DFT results

DFT-r2SCAN gives tetragonal Li$_2$BC$_2$ (I4/mmm, no. 139) (remark: doubtful: it includes the strain energy of another functional's geometry) a formation energy of 0.7 eV/atom.
SCAN gives InGaTe2 (I4cm) (remark: doubtful: it includes the strain energy of another functional's geometry) a formation energy of -0.3 eV/atom.
LAK gives cubic MnAu (Pm$\bar{3}$m, no. 221) (remark: not the ground state) a density of states within about 0.2 eV of the Fermi level of 0.396 states/eV per atom, a mean Fermi velocity of 10.13 10⁵ m/s, a spin polarisation near the Fermi level of -29.25 % and a largest spin moment on one atom of 4.269 μB. When MnAu (distorted CsCl type, P4/mmm) is measured, the ordered moment is 3.5 μB (for Mn).
DFT (LDA) predicts that rutile (TiO$_2$) (+1.5% biaxial strain in the (110) plane) has a volume of 10 Å³/atom. When unstrained TiO2 (P42/mnm) is measured, the volume is 10.41 Å³/atom (diffraction).
rigid-ion Morse (force field) predicts that Ca2SnZrO6 (Fm-3m) (at 5 GPa) has a volume of 13 Å³/atom.
DFT-PBEsol predicts that cubic ZnCdNi$_4$O$_8$ (F$\bar{4}$3m, no. 216) (no spin) has a calculated band gap of 0.0 eV.
GW (G0W0 from PBE) predicts that orthorhombic ScInN$_2$ (Pmmn, no. 59) has a calculated smallest direct gap of 2.497 eV.
PBE+D3(BJ) predicts that monoclinic ScTaCl$_8$ (P2, no. 3) has a density of 3.203 g/cm³, a mean distance to the nearest neighbour of 2.342 Å, a lattice constant a of 6.120 Å, a lattice constant b of 7.270 Å, a lattice constant c of 6.223 Å and a β of the conventional cell of 107.5 °.
PBE+U predicts that rhombohedral Ag$_2$FeC$_2$O$_6$ (R$\bar{3}$, no. 148) has a largest spin moment on one atom of 3.770 μB.
PET-OMAD-S (machine-learned potential) predicts that rhombohedral Ga$_3$Al$_2$Sb$_4$As (R3m, no. 160) has a volume of 28 Å³/atom.
r²SCAN+rVV10+SOC gives rhombohedral SnPbSeTe (R3m, no. 160) (remark: doubtful: the gap is so narrow that the bands may be crossed or inverted) a calculated band gap of 0.1 eV.
DFT (LDA) gives orthorhombic GaB$_3$N$_2$As$_2$ (Pmm2, no. 25) (remark: doubtful: the gap is so narrow that the bands may be inverted) a hole mass (harmonic mean over directions) of 0.236 m_e.
MACE-MPA-0 (machine-learned potential) gives CuCdO2 (P3m1) (remark: without LO-TO splitting) a highest zone-center phonon frequency of 465 cm-1.
DFT-r2SCAN gives tetragonal YCd$_4$BiO$_4$ (P4/mmm, no. 123) a bulk modulus of 83 GPa.
GLLB-SC predicts that SiO2 (Ima2) (+1.6% biaxial strain in the (001) plane) has a calculated smallest direct gap of 10.31 eV. Experiment gives unstrained SiO2 (P42/mnm) an optical gap of 8.75 eV (single crystal, 290 K, optical absorption threshold).
DFT-HSE06 predicts that hexagonal KLiTe$_2$ (P6$_3$/mmc, no. 194) has a calculated smallest direct gap of 0.751 eV.